Computed values

| Compound | Space group | Theory | Energy of formation [eV per atom] | observed |
|---|---|---|---|---|
| dimorphite (As4S3) | Pnma, #62 | r2SCAN+D4 | -0.13 | - |
| cubic Mg3FeO4 | Pm-3m, #221 | r2SCAN+U | -2.63 | - |
| TeSe2 | C2 | r2SCAN+rVV10 | -0.01 | - |
| monoclinic BSe2 | P21/c, #14 | HSE06+D3 | -0.14 | - |
| BaSe3 | P-421m | r²SCAN | -1.24 | - |
| Na3AlH6 | P21/c | r2SCAN+rVV10 | -0.28 | formation enthalpy = -238 kJ/mol |
| Sn4S5 | C2/m | r²SCAN | -0.46 | - |
| tetragonal YFe8Ga4 | I4/mmm, #139 | r²SCAN | -0.15 | - |
| rhombohedral BiGeTe3 | R-3, #148 | r2SCAN+D4 | -0.20 | - |
| orthorhombic Tb11Au4In9 | Cmmm, #65 | r²SCAN | -0.77 | - |
| triclinic MgSiO3 | P-1, #2 | r²SCAN | -2.96 | MgSiO3 (I): formation enthalpy = -3.2107 eV/atom (298.15 K, HF solution calorimetry) |
| PbSb2O6-type SrSb2O6 | P-31m | r2SCANh | -2.08 | - |